Computed values

Task: estimate the HISS result for Ti2NiLi5 (I4/mmm).
Answer: mean atomic volume 15.5 Å³/atom

Q: What does r2SCAN+SOC give for SrAu$_{2}$Ga$_{2}$ (P4/nmm)?
A: The mean atomic volume is 21.2 Å³/atom.

Q: What does DFT-PBEsol give for Cd$_{2}$SnSe$_{3}$S (Cc)?
A: The mean atomic volume is 27.5 Å³/atom.

Task: estimate the DFT-PBEsol result for chalcopyrite CuBSe$_{2}$ (at 3 GPa).
Answer: mean atomic volume 16.2 Å³/atom

Task: estimate the DFT-PBEsol result for Ir3Ge7-type molybdenum antimonide.
Answer: mean atomic volume 21.7 Å³/atom

Q: What does HISS give for NpCl3 (P63/m)?
A: The mean atomic volume is 25.8 Å³/atom.
In the lab, it shows a volume of 25.36 Å³/atom (diffraction).

Task: estimate the DFT-PBEsol result for Sc$_{6}$Zn$_{6}$SnPb$_{2}$ (C2/m).
Answer: mean atomic volume 19.0 Å³/atom

Task: estimate the DFT-PBEsol result for Ca$_{5}$Pt$_{4}$ (C2/m) (+2.25% biaxial strain in the (001) plane).
Answer: mean atomic volume 23.8 Å³/atom

Q: What does DFT-PBEsol give for Cu2ZnSnSe2Te2 (C2) (+0.75% uniaxial strain along [001])?
A: The mean atomic volume is 25.3 Å³/atom.

Task: estimate the DFT (r2SCAN) result for alpha-TeO2 (P41212) (+3% biaxial strain in the (001) plane).
Answer: mean atomic volume 15.7 Å³/atom
When unstrained TeO2 (P41212) is measured, the volume is 14.70 Å³/atom (diffraction).

Q: What does DFT (r2SCAN) give for Mg$_{4}$Sn$_{3}$GeAs$_{8}$ (P1) (-1% uniaxial strain along [001])?
A: The mean atomic volume is 26.8 Å³/atom.

Q: What does DFT-PBEsol give for Ba$_{3}$SrTaNbO$_{9}$ (P3m1)?
A: The mean atomic volume is 15.5 Å³/atom.

Task: estimate the DFT (r2SCAN) result for Hf$_{2}$ZnO (Cmcm).
Answer: mean atomic volume 14.9 Å³/atom

Task: estimate the DFT-PBEsol result for Ru$_{6}$CoNi$_{3}$ (P4mm) (-3.6% biaxial strain in the (001) plane).
Answer: mean atomic volume 11.8 Å³/atom

Task: estimate the r2SCAN+rVV10 result for HfVSeTe$_{3}$ (Pm).
Answer: mean atomic volume 26.9 Å³/atom

Task: estimate the SOGGA result for ZrSe (P63/mmc).
Answer: mean atomic volume 19.1 Å³/atom